First-principles data

Li$_2$RbSbBr$_6$ [#148] (biaxially strained by -1.6% in the (0001) plane) was studied in DSH, where its calculated band-gap energy equals 4.99 eV. In experiments on ZnCu2GeSe4 (I-4), the band gap is 1.38 eV (powder, diffuse reflectance). Within B1WC, ZnCu$_2$GeSe$_4$ [#82] is found to have a calculated band-gap energy of 1.10 eV. Within mBEEF, Ru$_2$W$_2$CN [#44] (constrained to the Ti$_2$Ru$_2$CN lattice) is found to have a calculated band-gap energy of 0.00 eV. Zn$_3$CdSeTe$_3$ [#38] (biaxially strained by +1% in the (010) plane) was studied in M08-HX, where its calculated band-gap energy equals 4.14 eV. Within HISS, Cu$_2$MgSiSeTe$_3$ [#8] (biaxially strained by +1.5% in the (001) plane) is found to have a calculated band-gap energy of 2.02 eV. PdGeS$_4$ [#10] (constrained to the PdGeSe$_4$ lattice) was studied in HSE06, where its calculated band-gap energy equals 1.05 eV. AlIn$_3$SbP$_3$ [#6] was studied in HSE06, where its calculated band-gap energy equals 0.57 eV. Within HSE06, AlSc$_3$GeO$_8$ [#8] is found to have a calculated band-gap energy of 5.21 eV. Sn$_2$PbCaTe$_4$ [#10] was studied in rev-vdW-DF2, where its calculated band-gap energy equals 0.67 eV. As measured, unstrained Ti2S (Pnnm) has a band gap of 0 eV (metallic, no gap). Ti$_2$S [#194] (constrained to the Zr$_2$S lattice) was studied in LDA, where its calculated band-gap energy equals 0.00 eV. Within DD-r²SCANH, Zr$_2$NaKO$_6$ [#8] is found to have a calculated band-gap energy of 6.50 eV. V3Zn [Cmmm] was studied in HSE12s, where its calculated band-gap energy equals 0.00 eV.